Calculated properties

r2SCAN0 predicts that a neutral Ni vacancy in HMnNiO3 in Cmc21 (24-atom cell) (remark: doubtful) has a computed largest spacing between adjacent energy levels near the Fermi level of 1.493 eV.
rSCAN predicts that cubic Be3ZnTe4 in P-43m has a computed largest spacing between adjacent energy levels near the Fermi level of 2.236 eV and a computed energy of the lowest unoccupied state relative to the highest occupied state of 2.236 eV.
PET-OMat-S+D3(BJ) (machine-learned potential) predicts that the (100) surface of Mg2MnSe3 in Imm2 (6.3 Å film) (remark: not the ground state) has a surface formation energy of 0.67 J m⁻².
HSE06 predicts that orthorhombic CsK2Cl3 (010) in Immm (6.6 Å film) has a computed min. direct gap of 5.928 eV.
r2SCAN+rVV10 gives trigonal LaNiO6I in P312 (remark: doubtful: it includes the strain energy of another functional's geometry) an enthalpy of formation of -1.70 eV atom⁻¹.
HSE06 gives Gd substituting for Pb in rock-salt PbSe in Fm-3m (1 in 16) (remark: doubtful: it includes the strain energy of another functional's geometry) a substitution energy E_sub of -2.83 eV.
HSE06 gives orthorhombic GaAl4AsSb4 (100) in Imm2 (6.4 Å film) a computed band-gap energy of 0.63 eV.
r²SCAN predicts that the Ta_Hf defect in tetragonal perovskite strontium hafnate (12.5% Ta) (remark: doubtful: the moment doesn't fit the electron count, so bands are partly filled on this k-mesh) has a net magnetic moment of the simulation cell (spin only) of 0.556 μB and a maximum site-projected spin moment of 0.177 μB.
LDA predicts that the Se_Hg× defect (site 1 of 4) in orthorhombic MgHg4SeTe4 in Imm2 (30-atom cell, from the pure elements) (remark: doubtful: it includes the strain energy of another functional's geometry) has a formation energy of 1.77 eV.
GGA-PBEsol gives the H_i× defect in hexagonal MgTa3B8 in P6/mmm (48-atom cell, from the pure elements) a formation energy of 0.82 eV.
GGA-PBEsol gives tetragonal Rb2TeO2F4 (101) in I4/m (15.3 Å film) a surface formation energy of 0.10 J m⁻².
BEEF-vdW predicts that Zr substituting for Zn in ZnTe in F-43m (1 in 16) has a substitution energy E_sub of 1.20 eV.
TM gives L12 MnPt3 in Pm-3m (remark: doubtful) a spin polarization near the Fermi level of 25.79 %.
r²SCAN predicts that the N_C defect in hexagonal Sc4C2SSe in P-6m2 (1 in 8) has a DOS near EF (about ±0.4 eV) of 0.155 states/eV per atom.
HSE12 predicts that monoclinic Hf2Ta3VC6 in C2/m has a DOS near EF (about ±0.4 eV) of 0.207 states/eV per atom.
HSE06 gives hexagonal CaZnSn (10-10) in P6_3mc (12.0 Å film) a computed band-gap energy of 0.00 eV.
GGA-PBEsol gives monoclinic Al2Cu (010) in P2_1/m (8.4 Å film) (remark: doubtful) a DOS near EF (about ±0.2 eV) of 0.304 states/eV per atom.
HSE06 gives the Br_Cl× defect in a sheet of ZrBrCl (36-atom cell) a computed largest spacing between adjacent energy levels near the Fermi level of 1.101 eV and a computed energy of the lowest unoccupied state relative to the highest occupied state of 1.101 eV.
MS-PBEl predicts that orthorhombic Ba2MgBi2 (100) in Cmc2_1 (5.0 Å film) has an electron affinity of 1.48 eV.
SCAN+rVV10 predicts that the Br_I defect in monoclinic NaH2I in P2_1/m (1 in 8) (remark: doubtful: it includes the strain energy of another functional's geometry) has a substitution energy E_sub of -0.54 eV.
r²SCAN gives rhombohedral La2IrAg (10-10) in R-3m (12.1 Å film) (remark: doubtful: the cells may differ in a second way, such as a distortion that only some of them made, so their differences needn't come from the stated change) a WF of 2.72 eV.
HSE06 gives tetragonal Sn7GeS2Se4Te2 in I4mm (remark: doubtful: it includes the strain energy of another functional's geometry) a mixing enthalpy with respect to P4mm Sn4SSe2Te and P4mm Ge4SSe2Te of -1.330 meV/atom.
SCAN+rVV10 gives the P_Ca× defect in tetragonal CaRh4P3 in P4/mmm (32-atom cell, from the pure elements) (remark: doubtful: it includes the strain energy of another functional's geometry) a formation energy of 4.12 eV.
SOGGA predicts that trigonal Y3AsS2 (10-10) in P-3m1 (6.8 Å film) (remark: doubtful: it includes the strain energy of another functional's geometry) has a surface formation energy of 1.39 J m⁻².
GGA-PBEsol gives monoclinic La6CN2O3 in C2/m a DOS near EF (about ±0.4 eV) of 0.253 states/eV per atom, a G_VRH of 65.87 GPa, a Young's modulus E in the Hill approximation of 168.9 GPa and a polycrystalline Poisson's ratio ν (Hill average) of 0.282.
PET-MAD-S 1.6 (machine-learned potential) gives P substituting for S (site 1 of 2) in La4PtSeS2 in P2/m (1 in 8) a substitution energy E_sub of 1.01 eV.
SOGGA gives the Sn_Ag× defect (10-fold site) in rhombohedral Ag12In6Sn in R-3 (38-atom cell, from the pure elements) (remark: doubtful: it includes the strain energy of another functional's geometry) a formation energy of -0.21 eV.
MS-B86bl gives the V_Ni× defect (site 3 of 3) in orthorhombic PtNi5Al6 in Pmmm (24-atom cell, from the pure elements) (remark: doubtful: it includes the strain energy of another functional's geometry) a formation energy of 1.13 eV.
MS1 gives the V_In× defect in tetragonal PdIn2 in I4/mcm (24-atom cell, In-rich) (remark: doubtful: it includes the strain energy of another functional's geometry) a formation energy of 1.20 eV.
HSE06 gives the Ge_Bi defect (6-fold site) in pilsenite (Bi4Te3) in R-3m (1 in 16) a substitution energy E_sub of 0.44 eV.
PET-OMat-S (machine-learned potential) gives monoclinic Fe4As4Sb3P in Cm a V/N of 16.8 Å^3/atom.
HSE06 gives rhombohedral MnS2 (manganese disulfide) in R-3m (remark: doubtful) a computed band-gap energy of 0.36 eV. In experiments on MnS2 (Pa-3), the band gap is 2.0 eV (approximate value quoted from Zhou et al.).